When ZnP2 (P43212) is measured, the volume is 19.82 Å³/atom (diffraction). orthorhombic ZnP2 [Pna21, orthorhombic] was studied in r²SCANh, where its atomic volume equals 19.7 Å^3/atom.